Volume: theory against experiment

Ti2Ga (P63/mmc). Calculations give 15.05 Å³/atom with LDA, 16.2 Å³/atom with PBE, 16.21 Å³/atom with HSE06, 15.57 Å³/atom with PBEsol and 16.11 Å³/atom with r2SCAN. In the lab it is 16.15 Å³/atom (diffraction).

C9H8N4 (P21). Calculations give 9.37 Å³/atom with r2SCAN+rVV10. Measurements give 9.84 Å³/atom (100 K, diffraction).

Cs2SnO12H6 (P-3). Calculations give 11.71 Å³/atom with r2SCAN+rVV10. In the lab it is 12.02 Å³/atom (150 K, diffraction).

Li2HfF6 (P-31m). Calculations give 11.47 Å³/atom with PBE, 10.85 Å³/atom with r2SCAN, 10.22 Å³/atom with LDA, 11.12 Å³/atom with HSE06 and 10.87 Å³/atom with PBEsol. Measurements give 11.06 Å³/atom (293 K, diffraction).

ZnC4N2S4O8F12 (P21/c). Calculations give 12.33 Å³/atom with r2SCAN+rVV10. In the lab it is 13.41 Å³/atom (153 K, diffraction).

C6H13Cl2CoN5O4 (P-1). Calculations give 9.49 Å³/atom with r2SCAN+rVV10. Experiment gives 10.00 Å³/atom (298 K, diffraction).

pyrochlore Bi2Pt2O7. Calculations give 12.72 Å³/atom with r2SCANh, 12.76 Å³/atom with PBEsol, 12.76 Å³/atom with r2SCAN+rVV10, 12.68 Å³/atom with HSE06 and 12.87 Å³/atom with r2SCAN. In the lab it is 12.68 Å³/atom (diffraction).

LaRhIn2 (Cmcm). Calculations give 23.23 Å³/atom with r2SCAN, 22.47 Å³/atom with PBEsol, 23.7 Å³/atom with MACE-MPA-0 (machine-learned potential), 23.64 Å³/atom with PBE and 23.12 Å³/atom with HSE06. Measurements give 22.85 Å³/atom (diffraction).

Na2C3O2 (C2/c). Calculations give 13.33 Å³/atom with r2SCAN. Measurements give 13.64 Å³/atom (293 K, diffraction).

C22H10O4 (P-1). Calculations give 9.92 Å³/atom with r2SCAN+rVV10. In the lab it is 10.35 Å³/atom (113 K, diffraction) and 10.54 Å³/atom (293 K, diffraction).

rock-salt GeTe. Calculations give 24.96 Å³/atom with LDA, 27.12 Å³/atom with MACE-MPA-0 (machine-learned potential), 27 Å³/atom with PW91, 26.41 Å³/atom with r2SCAN and 26.19 Å³/atom with PBEsol. Measurements give 26.81 Å³/atom (diffraction) and 27.27 Å³/atom (diffraction).

kotulskite (PdTe). Calculations give 20.43 Å³/atom with LDA, 21.33 Å³/atom with HSE06, 21.09 Å³/atom with revTPSS, 22.07 Å³/atom with PBE and 21.74 Å³/atom with r2SCAN. Measurements give 21.17 Å³/atom (diffraction).

C6H17Cl2N3O5Pt (P-1). Calculations give 9.46 Å³/atom with r2SCAN+rVV10. In the lab it is 9.90 Å³/atom (100 K, diffraction).

ScFe2Si2 (Pbcm). Calculations give 13.16 Å³/atom with PBE, 12.72 Å³/atom with PBEsol and 13.16 Å³/atom with r2SCAN. Experiment gives 13.44 Å³/atom (diffraction).

C16H10F4I2N6O2 (P-1). Calculations give 11.46 Å³/atom with r2SCAN+rVV10. In the lab it is 12.45 Å³/atom (293 K, diffraction).

U3Si (I4/mcm). Calculations give 18.64 Å³/atom with PBE0, 18.93 Å³/atom with r2SCAN, 20.31 Å³/atom with rVV10, 18.07 Å³/atom with LDA and 19.23 Å³/atom with PBE. In the lab it is 19.77 Å³/atom (diffraction).